DFT results

With GGA-PBE, we obtain for Y3Sc3InN7 (space group R3m) (ε_biax = +1.5% in the (0001) plane) a calculated band-gap energy of 0.28 eV. Calculations on Fe5Co6Pt (space group Pmmm) with RPBE yield a calculated band-gap energy of 0.00 eV. With PW91, we obtain for Pd3HgC (space group Pm-3m) a calculated band-gap energy of 0.00 eV. Calculations on GaAlBN3 (space group P3m1) with GGA-PBE yield a calculated band-gap energy of 3.00 eV. Calculations on ordered Sn0.5Si0.5O2 (space group Pmmm) (under 10 GPa) with HSE06@PBE yield a calculated band-gap energy of 4.22 eV. With GLLB-SC, we obtain for SrZrO3 (strontium zirconium trioxide) (space group Imma) (shear strain of +3.6% between the [010] and [001] directions) a calculated band-gap energy of 6.71 eV. Measurements on HgTe (phase not stated) find a band gap of 0.0 eV (zero-gap material). With GW (G0W0@PBE), we obtain for cinnabar-type mercury(II) telluride a calculated band-gap energy of 0.69 eV. With GGA-PBEsol, we obtain for PtNi3 (space group P2/m) (at 12 GPa) a calculated band-gap energy of 0.00 eV. With HSE, we obtain for Ba2YPaO6 (space group Fm-3m) (under 2.5 GPa) a calculated band-gap energy of 5.57 eV. Experiment gives unstrained SrHfO3 (cubic perovskite, Pm-3m) a band gap of 6.1 eV. Calculations on tetragonal strontium hafnium oxide (ε_biax = -1.6% in the (001) plane) with GLLB-SC yield a calculated band-gap energy of 7.24 eV. Calculations on Sc2YN3 (space group P-3m1) with TPSS yield a calculated band-gap energy of 0.00 eV. With HSE, we obtain for Cu2InGaO4 (space group P2/m) a calculated band-gap energy of 1.98 eV. In the lab, YNbO4 (monoclinic fergusonite, C2/c) shows a band gap of 4.56 eV (powder, 300 K, diffuse reflectance). Calculations on YNbO4 (yttrium orthoniobate) (space group P-4m2) with HSEsol yield a calculated band-gap energy of 3.11 eV. With GGA-PBEsol, we obtain for Ga6SbBi5 (space group Cm) a calculated band-gap energy of 0.00 eV. With GLLB-SC, we obtain for a sheet of ordered In0.5Ga0.5Se a calculated band-gap energy of 2.84 eV. With GGA-PBEsol, we obtain for Sn2PbSi (space group Pmm2) ([010] axis strained uniaxially by +1.5%) a calculated band-gap energy of 0.00 eV. Calculations on NaAuB2Te4 (space group I422) with PBE+D3(BJ) yield a calculated band-gap energy of 0.00 eV. Experimentally, MnBr2 (P-3m1) has a band gap of 4.4 eV (film, 1 layer, 1.7 K, scanning tunnelling spectroscopy). Calculations on MnBr2 (manganous bromide) (space group C2/m) with rVV10 yield a calculated band-gap energy of 1.57 eV. Calculations on ordered GeSe0.5Te0.5 (space group Pmn2_1) with rev-vdW-DF2 (remark: doubtful: the cells may differ in a second way, such as a distortion that only some of them made, so their differences needn't come from the stated change) yield a calculated band-gap energy of 0.24 eV. With HSE06@PBE, we obtain for ferruccite (sodium borofluoride) a calculated band-gap energy of 10.29 eV. As measured, unstrained KLaTiO4 (P4/nmm) has a band gap of 4.09 eV (powder). Calculations on KLaTiO4 (space group P4/nmm) (+1.6% biaxial strain in the (001) plane) with HSE yield a calculated band-gap energy of 4.03 eV. With HSE, we obtain for ordered InP0.5As0.5 (space group Ima2) a calculated band-gap energy of 0.86 eV. Calculations on ZrMoS4 (space group P-6m2) (-0.75% uniaxial strain along [11-20]) with PBE+D3(BJ) yield a calculated band-gap energy of 0.00 eV. With GGA-PBE, we obtain for a sheet of MoO2 (molybdenum(IV) oxide) (+2% in-plane biaxial strain) a calculated band-gap energy of 0.53 eV. Calculations on AlBN2 (space group P3m1) (-2.4% biaxial strain in (0001), no Poisson relaxation) with GGA-PBEsol yield a calculated band-gap energy of 3.70 eV. With GGA-PBE, we obtain for NiAuSi4 (space group P4/mmm) a calculated band-gap energy of 0.00 eV. Calculations on GeSi2 (space group I-4m2) ([001] axis strained uniaxially by +1%) with HSE06@PBE yield a calculated band-gap energy of 1.10 eV. In the lab, SnO (P4/nmm) shows a band gap of 0.7 eV. With rev-vdW-DF2, we obtain for SnO (tin(II) oxide) (space group Cmce) (Cmc21 symmetry before relaxation) a calculated band-gap energy of 1.33 eV. With GGA-PBE, we obtain for PbCdSTe (space group Pmm2) a calculated band-gap energy of 0.00 eV. Measurements on unstrained MgF2 (P42/mnm) find a band gap of 12.0 eV. Calculations on rutile magnesium difluoride (ε_biax = -1% in the (001) plane) with GGA-PBE yield a calculated band-gap energy of 6.92 eV. With GGA-PBE, we obtain for Ti2NbN3 (space group Immm) (+2% biaxial strain in the (100) plane, other dimensions held) a calculated band-gap energy of 0.00 eV. With GGA-PBEsol, we obtain for Pb3VO5 (space group I4/mcm) a calculated band-gap energy of 0.00 eV.